* Ba2Ga2TaNbO10 (No. 2), +2.4% biaxial strain in the (001) plane: r2SCAN meta-GGA mean atomic volume 14.7 Å³/atom
* Mn2RuC6As6 (P-31m): revTPSS maximum site-projected spin moment 4.159 μ_B
* Ga2SeS (No. 156), +1% uniaxial strain along [1-100]: r2SCAN+D4 calculated energy band gap 1.69 eV
* KTaF6 (No. 225): PBEsol+D3(BJ)-ATM (remark: without LO-TO splitting) ω_max(Γ) 689 cm⁻¹
* WPdPt (No. 63), +2.4% biaxial strain in the (100) plane: r2SCAN meta-GGA (remark: without LO-TO splitting) ω_max(Γ) 208 cm⁻¹
* NaRb2TlF6 (No. 148), -0.75% biaxial strain in the (0001) plane: PET-OMAD-S (machine-learned potential) strain-induced change in total energy 0.348 meV per atom, mean biaxial stress (tension positive) -0.429 GPa
* Sr2LaSbO6 (No. 12): MACE-MPA-0 (machine-learned potential) K_0 113 GPa
* WRhPt (No. 44): DFT (PBEsol) (remark: without LO-TO splitting) ω_max(Γ) 216 cm⁻¹
* KHgBiF6 (No. 174): HSE06 hybrid DFT calculated energy band gap 4.85 eV
* TiPd2Zn (No. 139): revTPSS mean atomic volume 14.3 Å³/atom
* In2AlAs3 (No. 164): PET-MAD-S 1.6 (machine-learned potential) K_0 70 GPa
* Mg5SSe4 (I4/mmm): DFT (PBEsol) calculated energy band gap 1.92 eV
* CuPd (No. 156), on the lattice of RhPd: DFT (PBEsol) e-ph resistivity at 300 K (I ∥ ab) 4.343 μΩ cm, c-axis ρ_e-ph at 300 K 5.759 μΩ cm, dimensionless electron–phonon coupling λ_el-ph 0.163, mean free path of electrons at 300 K 19.79 nm; vs experimental value: unstrained CuPd (Pm-3m): resistivity = 5.48 μΩ cm (polycrystal, 295 K, resistometry)
* GeSi4C5 (No. 119): HSE06 hybrid DFT calculated energy band gap 2.25 eV
* FrPtH (No. 63): BEEF-vdW isotropic shear modulus μ (Hill approximation) 7.24 GPa, isotropic Young's modulus in the Voigt–Reuss–Hill (VRH) scheme 19.32 GPa, ν_VRH 0.334, v_L (polycrystal) 1.913 km s⁻¹, transverse acoustic velocity v_T in polycrystalline form 0.955 km s⁻¹
* Mg2BeZn3Te6 (No. 156): DFT-LDA (remark: doubtful: it includes the strain energy of another functional's geometry) formation energy per atom -0.48 eV/atom